First-principles data

DFT-HSE06 predicts that ordered Sn₀.₁₂₅Ge₀.₈₇₅ (space group P4̄3m, No. 215) (remark: without spin-orbit coupling) has a calculated band gap of 0.13 eV. Measurements on Sn0.125Ge0.875 (alloy, Fd-3m) find a band gap of 0.44 eV (film, 295 K, micro-photoluminescence peak of the direct band-edge emission).
DFT-r2SCAN predicts that fcc Ca (space group Fm3̄m, No. 225) has a calculated band gap of 0.00 eV. Measurements on it find a band gap of 0 eV (a metal, no gap).